Formula, Symmetry, Case, Method, Remark, Result, observed
KLa2FeO6, R-3, -, GGA-PBEsol, -, energy of formation -2.4 eV per atom, -
Ga3AlAs2Sb2, "Pmm2, #25", -, GGA-PBEsol, -, elastic Debye temperature 287.7 K, -
InAl2GaAs2Sb2, Pm, -, r²SCAN, -, volume 27 Å³ per atom, -
Zr2TiPdSi4, "Pm, #6", -, PET-OMat-S (machine-learned potential), -, lowest optical phonon at the zone centre (negative if imaginary) 71.34 cm⁻¹, -
ScCuO2, "P-421m, #113", -, MACE-MPA-0 (machine-learned potential), -, energy of formation -2.2 eV per atom, -
GeTi3C3Sn, "Amm2, #38", -, PET-MAD-S 1.6 (machine-learned potential), -, volume 16 Å³ per atom, -
GaS, "Pnnm, #58", -, r²SCAN, -, lowest optical phonon at the zone centre (negative if imaginary) 67.62 cm⁻¹; mean electronic relative permittivity 6.339; long-wavelength refractive index (mean over directions) 2.518, "GaS (P63/mmc): refractive index = 2.715 (at 633 nm); GaS (beta, hexagonal layered, P63/mmc): electronic permittivity = 6.54 (single crystal, in the basal plane, 300 K, refractive index dispersion from transmission and reflection)"
BiSbSSe2, P3m1, -, LDA, -, energy of formation -0.3 eV per atom, -
Mg2Zn3O5, "I-4m2, #119", -1% biaxial strain in the (001) plane, GGA-PBEsol, -, "energy relative to the unstrained cell 0.846 meV/atom; mean in-plane stress, positive in tension -1.027 GPa", -
WCu4, "C2/m, #12", -, r²SCAN, "doubtful: the cells may differ in a second way, such as a distortion that only some of them made, so their differences needn't come from the stated change", lattice constant a 4.459 Å; lattice constant b 2.713 Å, -
CaMnSe2O8, C2/m, -, LDA+U, -, net moment 0.4 μB per atom, -
BaCuGe, "P63/mmc, #194", -, GGA-PBEsol, -, resistivity at 300 K 35 μΩ cm, -
Cu2ZnHfS4, "I-42m, #121", -0.8% biaxial strain in the (001) plane, r²SCAN, -, volume 20 Å³ per atom, -
CuZnAs, P63mc, -, HSE12s, -, lowest optical phonon at the zone centre (negative if imaginary) 40.24 cm⁻¹, -
BaAu2Ga2, "I4/mmm, #139", +1.5% uniaxial strain along [001], HSE12, without LO-TO splitting, top optical phonon 161 cm⁻¹, -
NbTe2Br2, "P-1, #2", -, DD-PBE0, -, calculated band gap 1.1 eV, -
Zn3CoN, "P4/mmm, #123", -, HSE, -, calculated band gap 0.0 eV, -
Mg2BiAsP2, P1, -, GGA-PBEsol, doubtful, mean electronic relative permittivity 15.64; long-wavelength refractive index (mean over directions) 3.955, -
Cs2GeCl5Br, "I4mm, #107", +0.8% uniaxial strain along [110], GGA-PBEsol, -, volume 30 Å³ per atom, -
CsVOBrCl3, "P1, #1", +1% biaxial strain in the (100) plane, r²SCAN, -, lowest optical phonon at the zone centre (negative if imaginary) 43.44 cm⁻¹, -
GaAl4P5, I-4, on the lattice of GaAl4As5, LAK, -, calculated smallest direct gap 2.940 eV, -
wurtzite CdO, P63mc, -, r²SCAN, without LO-TO splitting, top optical phonon 437 cm⁻¹, "CdO (rocksalt, Fm-3m): highest zone-centre phonon = 262 cm⁻¹ (infrared measurements)"
LuF3, Pm-3m, started as R-3c, GGA-PBEsol, -, mean electronic relative permittivity 2.036; long-wavelength refractive index (mean over directions) 1.427; birefringence (extraordinary less ordinary index) 0.000, "LuF3 (Pnma): electronic permittivity = 2.453 (along c, 295 K, polarized infrared reflectance), refractive index = 1.525 (at 589 nm, only one index listed)"
Bi2STeCl2, P3m1, -, r2SCAN+D3(BJ), -, lowest optical phonon at the zone centre (negative if imaginary) 20.13 cm⁻¹, -
Mg2Cd3ZnSe6, "P-4m2, #115", -, PET-MAD-S 1.6 (machine-learned potential), -, shear modulus (Hill average) 18.57 GPa; Young's modulus (Hill average) 49.56 GPa; elastic constant C11 79.40 GPa; elastic constant C12 26.88 GPa; elastic constant C13 42.90 GPa; elastic constant C33 65.13 GPa, -
LaSeF, "P63mc, #186", -, GGA-PBEsol, -, hole mass (harmonic mean over directions) 2.116 m_e; shear modulus (Hill average) 17.69 GPa; Young's modulus (Hill average) 48.65 GPa; elastic constant C11 104.1 GPa; elastic constant C12 50.12 GPa, -
SiGeS2Se2, Imma, -, HSE06+D3(BJ), -, calculated band gap 2.2 eV, -
AlBAs2, "P-4m2, #115", -1.5% biaxial strain in the (001) plane, r2SCAN+D3(BJ), -, volume 17 Å³ per atom, -
Cd4HgTe5, Imm2, -, PET-MAD-S 1.6 (machine-learned potential), -, bulk modulus 37 GPa, -
InAl2P2As, "Cm, #8", -, r²SCAN, without LO-TO splitting, top optical phonon 440 cm⁻¹, -
W2Ti2Ge3Si5, "P4mm, #99", -, SevenNet-l3i5 (machine-learned potential), -, lowest optical phonon at the zone centre (negative if imaginary) 64.63 cm⁻¹, -
Zr2TiS3H3Cl3, Cm, -, r2SCAN+D3(BJ), -, energy of formation -1.5 eV per atom, -